Computed values

Within DFT (PBE), Cd2Zn2S3Te (space group P3m1) (remark: doubtful) is found to have a shear modulus (Hill average) of 14.59 GPa, a Young's modulus (Hill average) of 39.97 GPa, an elastic constant C11 of 66.35 GPa, an elastic constant C12 of 45.38 GPa, an elastic constant C13 of 34.06 GPa and an elastic constant C33 of 102.1 GPa.
Within DFT (PBE), INaPb₂Se₆ (space group No. 225) is found to have a volume of 29.8 Å³ per atom.
Within DFT (PBEsol), GaInSeTe (space group No. 99) is found to have a lattice constant a of 3.516 Å, a lattice constant c of 7.475 Å, a density of 7.029 g/cm³ and a mean distance to the nearest neighbour of 3.023 Å.
naquite (iron monosilicide) was studied in PET-OMAD-S (machine-learned potential), where its volume equals 10.7 Å³ per atom.
MgS₄Te₂Zn₅ (space group No. 156) (biaxial ε_∥ = +3%, (0001) plane) was studied in HSE06@PBE, where its calculated band gap equals 1.19 eV.
AgCu₃O₂ (space group No. 64) (+2% strain applied along the [100] axis) was studied in DFT (PBEsol), where its volume equals 13.9 Å³ per atom.
Within SevenNet-l3i5 (machine-learned potential), CaLaO₆Sn₂ (space group No. 155) is found to have a volume of 14.2 Å³ per atom.
trigonal Se (space group P3221) (-2% biaxial strain in the (11-20) plane) was studied in PBE+D3(BJ) (remark: doubtful), where its static dielectric constant equals 26.6. Measurements on unstrained Se (trigonal, P3121) find a static permittivity of 8.5.
Within DFT (PBE), Ga₄InP₅ (space group No. 44) (+1.5% strain applied along the [100] axis) is found to have a calculated smallest direct gap of 1.176 eV.
AgMnPbPt (space group No. 215) was studied in DFT (PBEsol), where its volume equals 18.0 Å³ per atom.
Within DFT (PBEsol), MoNbRu₂ (space group No. 123) is found to have a volume of 14.9 Å³ per atom.
Within rev-vdW-DF2, Cl₆CrV (space group No. 146) is found to have a largest spin moment on one atom of 2.752 μB.
Mo₃S₃Se₃Te₂W (space group No. 6) (biaxial ε_∥ = +4.5%, (001) plane) was studied in PBE+D3(BJ), where its energy relative to the unstrained cell equals 50.27 meV/atom and its mean in-plane stress, positive in tension equals 8.451 GPa.
Within r2SCAN meta-GGA, cerium dioxide (space group No. 136) is found to have a lowest optical phonon at the zone centre (negative if imaginary) of 64.96 cm⁻¹ and a mean electronic relative permittivity of 5.682. Experiment gives CeO2 (Fm-3m) an electronic permittivity of 5.31 (single crystal, transmissivity and reflectivity).
Within DFT-LDA, IrPt2NiSi2 (space group R-3m) (at 2 GPa) is found to have a density of states within about 0.2 eV of the Fermi level of 0.615 states/eV per atom.
Ge3Si3N8 (space group Pm) (-1% biaxial strain in the (001) plane) was studied in mBJ, where its calculated band gap equals 4.39 eV.
Within DFT (PBE), CCa₂O₆Si (space group No. 155) (biaxial ε_∥ = +1.2%, (0001) plane) is found to have a lattice constant a of 5.327 Å, a lattice constant c of 16.75 Å, a density of 2.616 g/cm³, a mean distance to the nearest neighbour of 1.626 Å, a shortest distance from C to its first shell of neighbours of 1.307 Å and a longest distance from C to its first shell of neighbours of 1.307 Å.
Within PET-OMat-S (machine-learned potential), Li3Bi (space group P63/mmc) (+1.6% uniaxial strain along [11-20]) is found to have a volume of 21.5 Å³ per atom.
Within LAK, Ga₅InN₆ (space group No. 156) is found to have a calculated smallest direct gap of 1.500 eV.
AlAs₄Ga₄P (space group No. 119) was studied in r2SCAN+D3(BJ), where its electron effective mass equals 0.10 electron masses.
Within DFT (PBE), copper aluminum diselenide (space group No. 166) is found to have an electron effective mass of 0.15 electron masses.
Within DFT (PBEsol), MnPd (space group No. 12) (pressure: 3 GPa) is found to have a volume of 13.8 Å³ per atom. In experiments on MnPd (P4/mmm) at ambient pressure, the volume is 14.84 Å³/atom (diffraction).
Within DFT (PBE), Ag₄BrCl₅In₂ (space group No. 156) is found to have a volume of 32.4 Å³ per atom.
Within DFT (PBE), Li₂MgPb (space group No. 225) is found to have a formation energy of -0.27 eV per atom.
AuCl₄Ga (space group No. 12) was studied in PBE+D3(BJ), where its formation energy equals -0.73 eV per atom.
Within SCAN, MoReS₂Se₂ (space group No. 156) (remark: doubtful: it includes the strain energy of another functional's geometry) is found to have a formation energy of -0.48 eV per atom.
Within r2SCAN meta-GGA, Al₆NbTa (space group No. 65) is found to have a volume of 15.7 Å³ per atom.
Within TPSS, GePdPt₃Si₃ (space group No. 6) (biaxial ε_∥ = -1.5%, (100) plane) is found to have a calculated band gap of 0.00 eV.
Within MACE-MPA-0 (machine-learned potential), Al₈C₃Si₃ (space group No. 8) is found to have a formation energy of 0.07 eV per atom.
Cu3SSe2 (space group Cmcm) was studied in HSE06 hybrid DFT, where its calculated band gap equals 0.00 eV.
Within PBE+D3, a free-standing 2D crystal of In₂SSe (uniaxial strain ε_xx = +1.2%, x ∥ shortest lattice vector) is found to have a calculated band gap of 1.46 eV.
TiVI6 (space group P-31m) (+1% uniaxial strain along [0001], other dimensions held) was studied in PBE+D3(BJ), where its calculated band gap equals 0.00 eV.